Computed values

Calculations on Sn substituting for In (site 1 of 2) in ScInO3 (R3) (1 in 8) with HSE06 yield a calculated widest gap near the Fermi level of 4.191 eV and a calculated gap between filled and empty levels of 0.000 eV.
Calculations on the (110) surface of V5Cr4 (I4/mmm) (12.3 Å film) with LDA (remark: doubtful: it includes the strain energy of another functional's geometry) yield a surface energy of 3.22 J/m2.
Calculations on the (100) surface plane of scandium ruthenium phosphide ScRu2P2 (I4/mmm, tetragonal) (7.9-Å-thick slab) with PBEsol yield a surface energy of 2.17 J/m2.
Calculations on the (11-20) surface of AuAg3In (R3m) (8.9 Å film) with LDA (remark: doubtful: it includes the strain energy of another functional's geometry) yield a surface energy of 1.16 J/m2.
With r²SCAN+SOC, we obtain for Pb incorporated on the Mg sublattice in intermetallic Ca2MgPt4Al3 (P-4m2, tetragonal) (substituted fraction x = 1/4) a density of states within about 0.4 eV of the Fermi level of 0.431 states/eV per atom.
With r²SCAN+rVV10+SOC, we obtain for Br incorporated on the Se sublattice (site 1 of 3) in La8As3Se5 (R-3m, rhombohedral) (substituted fraction x = 1/10) a density of states within about 0.4 eV of the Fermi level of 0.487 states/eV per atom.
Calculations on a neutral Pt vacancy (next to 4 Mg and 8 Pt) in MgPt6Sn (P4/mmm) (32-atom cell) with r²SCAN yield a density of states within about 0.4 eV of the Fermi level of 0.608 states/eV per atom.
Calculations on S substituting for Se (5-fold site) in SrLuCuSe3 (Cmcm) (1 in 18) with SOGGA (remark: doubtful: it includes the strain energy of another functional's geometry) yield a substitution energy of -0.31 eV.
Calculations on intermetallic TiMo5IrAg (Pmm2, orthorhombic) with TM yield a density of states within about 0.4 eV of the Fermi level of 0.990 states/eV per atom.
With BLYP, we obtain for the neutral N interstitial in intermetallic Ti5Ir3 (P6_3/mcm, hexagonal) (supercell size: 32 atoms, reference: pure elements) (remark: doubtful: it includes the strain energy of another functional's geometry) a defect formation energy of -3.51 eV.
Calculations on Ni10SiGe (P-1, triclinic) with PBEsol yield a net moment of 0.06 μB/atom.
With optB88-vdW, we obtain for the (110) intermetallic Hf2Au3Cu surface (P4mm, tetragonal) (4.9-Å-thick slab) a calculated band gap of 0.00 eV.
Calculations on rhombohedral TiBaO3 with SevenNet-l3i5 (machine-learned potential) yield an elastic constant C44 of 28.76 GPa, a Poisson's ratio (Hill average) of 0.328, a longitudinal speed of sound in a polycrystal of 5.009 km/s, a transverse speed of sound in a polycrystal of 2.532 km/s and an elastic Debye temperature of 354.4 K. Experimentally, TiBaO3 (P4mm) has a longitudinal speed of sound of 5.5 km/s and a transverse speed of sound of 3.03 km/s (density 5.5 g/cm3). Experimentally, TiBaO3 (tetragonal, P4mm) has a Poisson's ratio of 0.332 (293 K, polycrystal average from single-crystal data).
With HSE06, we obtain for ZrS (P4/nmm) a density of states within about 0.4 eV of the Fermi level of 0.501 states/eV per atom.
With r²SCAN, we obtain for the (110) surface of TiW2Mn (F-43m) (4.3 Å film) a surface energy of 2.91 J/m2.
With r²SCAN, we obtain for the tungsten phosphide WP (P-6m2, hexagonal) a calculated band gap of 0.00 eV. As measured, WP (Pnma) has a band gap of 0 eV (a metal, no gap).